Calculated properties

Crystal & Space group & System & experimental value & Theory & Remark & Volume [Å^3/atom] \\
\hline
cubic terbium nitride & Fm$\bar{3}$m & under uniaxial strain of -0.8% in the [111] direction & unstrained TbN (Fm-3m): volume = 15.01 Å³/atom (diffraction) & PET-OMat-S (machine-learned potential) & - & 15.0 \\
monoclinic HfSnS$_4$ & C2/c & - & - & r2SCAN & - & 24.5 \\
ScIn2AlO6 & P-6m2 & - & - & PBE & - & 12.2 \\
rhombohedral BePdF$_6$ & R$\bar{3}$ & under biaxial strain of -1.2% in the (0001) plane & - & SevenNet-l3i5 (machine-learned potential) & - & 10.3 \\
tetragonal KMnP & P4/nmm & - & volume = 23.36 Å³/atom (diffraction) & PET-OMat-S (machine-learned potential) & not the ground state & 25.8 \\
tetragonal Ge$_2$HfTiO$_6$ & P4/mmm & - & - & PBE & - & 12.8 \\
trigonal InGa$_3$P$_4$ & P3m1 & - & - & PBEsol & - & 21.3 \\
KScTi2O6 & P4/mmm & - & - & r2SCAN & - & 11.3 \\
monoclinic V$_2$W$_3$C$_2$N$_3$ & Pm & - & - & AM05 & - & 9.5 \\
tetragonal Sc$_4$Sb$_2$O & I4/mmm & - & - & MACE-MPA-0 (machine-learned potential) & - & 20.0 \\
orthorhombic Si$_2$As$_2$O & Cmc2$_1$ & - & - & SevenNet-l3i5 (machine-learned potential) & - & 20.1 \\
cubic La$_6$CoNi$_6$Al$_{16}$ & Fm$\bar{3}$m & - & - & PBE & - & 17.8 \\